Calculated properties

crystal; symmetry; case; functional; remark; volume [Å³/atom]; lab value
orthorhombic ordered Zr0.5Ti1.5N; #74; -; MS-PBEl; -; 13; -
tetragonal Pt2Co4AlGa5; #139; -; r2SCAN; -; 13; -
chalcopyrite CuTlSe2; -; -; PBEsol; -; 25; volume = 24.81 Å³/atom (diffraction)
tetragonal GaAl2BN4; #82; -3% biaxial strain in the (001) plane; PET-MAD-S 1.6 (machine-learned potential); -; 9; -
tetragonal MgCdPbZnSe4; #82; -; r2SCAN; -; 29; -
monoclinic LuInNb2O8; #8; -; SevenNet-l3i5 (machine-learned potential); -; 15; -
β-cristobalite silica; #122; -; rigid-ion Morse (force field); doubtful; 17; SiO2 (P3121): volume = 12.58 Å³/atom (diffraction)
orthorhombic Hf3NbN4; #47; -; BLYP; -; 12; -
rhombohedral titanium nitride bromide (TiNBr); #166; -1% uniaxial strain along [11-20]; rVV10; -; 17; unstrained TiNBr (Pmmn): volume = 18.26 Å³/atom (diffraction)
tetragonal TiTa2Cr; #123; -; revTPSS; -; 16; -
trigonal BaSr2Sb2; #164; -; r2SCAN; doubtful: two programs disagree under PBEsol; 43; -
tetragonal MoRh2Cu; #139; -; HSE06; -; 13; -
trigonal Sb3GaP4; #156; -; r2SCAN+D4+SOC; -; 30; -
monoclinic Sn6Se2Te3S; #5; -; PBEsol; -; 28; -
cubic Hf3RuCN3; #221; -; SG4; -; 11; -
rhombohedral Na2PbSnCl6; #146; -3% uniaxial strain along [0001]; PBEsol; -; 28; -